Computed values

Task: estimate the PET-OMAD-S (machine-learned potential) result for TiW (P4/nmm) (remark: without LO-TO splitting).
Answer: highest zone-center phonon 267 cm⁻¹

Q: What does r2SCAN meta-GGA give for Li3TaO4 (C2/m) (+2% biaxial strain in the (001) plane, other dimensions held) (remark: without LO-TO splitting)?
A: The highest zone-center phonon is 749 cm⁻¹.

Q: What does DFT (PBEsol) give for Y2Ru2Zn (Immm) (+3.6% shear strain between [010] and [100]) (remark: without LO-TO splitting)?
A: The highest zone-center phonon is 224 cm⁻¹.

Q: What does DFT-LDA give for open-framework Si (Si24) (Cmcm) (-0.8% uniaxial strain along [010]) (remark: without LO-TO splitting)?
A: The highest zone-center phonon is 540 cm⁻¹.
When unstrained Si (diamond cubic, Fd-3m) is measured, the highest zone-centre phonon is 520 cm⁻¹ (single crystal, micro-Raman).

Q: What does DFT (PBEsol) give for LaAgCdSb2 (P3m1) (remark: without LO-TO splitting)?
A: The highest zone-center phonon is 149 cm⁻¹.

Task: estimate the DFT (PBEsol) result for Sc2Te (P-3m1) (remark: without LO-TO splitting).
Answer: highest zone-center phonon 247 cm⁻¹

Task: estimate the r2SCAN meta-GGA result for Hf3ZrN (Pm-3m) (remark: without LO-TO splitting).
Answer: highest zone-center phonon 470 cm⁻¹

Q: What does MACE-MPA-0 (machine-learned potential) give for C40 VSi2 (P6222) (+2% biaxial strain in the (11-20) plane) (remark: without LO-TO splitting)?
A: The highest zone-center phonon is 365 cm⁻¹.

Task: estimate the HSE06 hybrid DFT result for SrSnSeO6 (P312) (on the lattice of SrSnTeO6) (remark: without LO-TO splitting).
Answer: highest zone-center phonon 675 cm⁻¹

Task: estimate the rVV10 result for HfWSe2Te2 (P-6m2) (remark: without LO-TO splitting).
Answer: highest zone-center phonon 260 cm⁻¹

Q: What does DFT (PBEsol) give for In2GaAlP4 (R3m) (remark: without LO-TO splitting)?
A: The highest zone-center phonon is 437 cm⁻¹.

Q: What does PET-OMat-S (machine-learned potential) give for Ga3Al2BP6 (P3m1) (on the lattice of Ga3Al2BAs6) (remark: without LO-TO splitting)?
A: The highest zone-center phonon is 642 cm⁻¹.

Q: What does r2SCAN meta-GGA give for V2MoO8 (Cmm2) (-1% uniaxial strain along [100]) (remark: without LO-TO splitting)?
A: The highest zone-center phonon is 1012 cm⁻¹.

Q: What does DFT (PBEsol) give for ZrO2 (C2/m) (remark: without LO-TO splitting)?
A: The highest zone-center phonon is 805 cm⁻¹.
Experiment gives ZrO2 (monoclinic, P21/c) a highest zone-centre phonon of 753 cm⁻¹ (powder, Raman spectroscopy).

Q: What does PET-OMat-S (machine-learned potential) give for CsRb3Tl2Ag2Te4 (Pm) (remark: without LO-TO splitting)?
A: The highest zone-center phonon is 133 cm⁻¹.

Task: estimate the DFT (PBEsol) result for HfZrTi2Ni4Ge4 (Pm) (+3.38% shear strain between [010] and [001]) (remark: without LO-TO splitting).
Answer: highest zone-center phonon 295 cm⁻¹

Q: What does SevenNet-l3i5 (machine-learned potential) give for MgGe2S2Se (Immm) (remark: without LO-TO splitting)?
A: The highest zone-center phonon is 212 cm⁻¹.

Task: estimate the r²SCAN+D3(BJ)-ATM result for RbLiZrF6 (P312) (remark: without LO-TO splitting).
Answer: highest zone-center phonon 579 cm⁻¹

Q: What does SevenNet-0 (machine-learned potential) give for Au2HgSiS3Se (Cm) (remark: doubtful: it relaxed to a cell whose proportions differ from the given one's by over 8%; without LO-TO splitting)?
A: The highest zone-center phonon is 473 cm⁻¹.

Task: estimate the DFT (PBEsol) result for Cs2Sb2STe2Se (P1) (on the lattice of Rb2Sb2STe2Se) (remark: without LO-TO splitting).
Answer: highest zone-center phonon 339 cm⁻¹

Task: estimate the DFT (PBEsol) result for Sr4Pt (P2/m) (remark: without LO-TO splitting).
Answer: highest zone-center phonon 138 cm⁻¹

Q: What does MACE-MPA-0 (machine-learned potential) give for Pb2GeSSe2 (I4mm) (remark: without LO-TO splitting)?
A: The highest zone-center phonon is 222 cm⁻¹.

Q: What does BEEF-vdW give for NiSn (P6_3/mmc) (remark: without LO-TO splitting)?
A: The highest zone-center phonon is 239 cm⁻¹.

Q: What does r2SCAN meta-GGA give for TiSi5C6 (R3) (remark: without LO-TO splitting)?
A: The highest zone-center phonon is 837 cm⁻¹.

Q: What does r²SCAN+D4 give for GaN (R3m) (+1.6% biaxial strain in the (0001) plane) (remark: without LO-TO splitting)?
A: The highest zone-center phonon is 719 cm⁻¹.
In experiments on unstrained GaN (F-43m), the highest zone-centre phonon is 552 cm⁻¹.

Task: estimate the r2SCAN meta-GGA result for MnPd2In (Fm-3m) (+0.75% biaxial strain in the (001) plane) (remark: without LO-TO splitting).
Answer: highest zone-center phonon 184 cm⁻¹

Q: What does r2SCAN meta-GGA give for SrLa2S2F4 (I4/mmm) (-0.5% biaxial strain in the (001) plane) (remark: without LO-TO splitting)?
A: The highest zone-center phonon is 382 cm⁻¹.

Task: estimate the DFT (PBEsol) result for Cd3Zn3S2Se4 (P3m1) (+0.8% uniaxial strain along [1-100]) (remark: without LO-TO splitting).
Answer: highest zone-center phonon 315 cm⁻¹

Q: What does r2SCAN meta-GGA give for CdZn3O4 (P-4m2) (remark: without LO-TO splitting)?
A: The highest zone-center phonon is 539 cm⁻¹.

Task: estimate the HSE06 hybrid DFT result for SrRuTeO6 (P312) (-2.4% uniaxial strain along [0001], other dimensions held) (remark: without LO-TO splitting).
Answer: highest zone-center phonon 705 cm⁻¹

Q: What does r2SCAN meta-GGA give for BaPdO3 (C2/m) (remark: without LO-TO splitting)?
A: The highest zone-center phonon is 597 cm⁻¹.

Task: estimate the optB88-vdW result for AuAl (Pm-3m) (remark: without LO-TO splitting).
Answer: highest zone-center phonon 127 cm⁻¹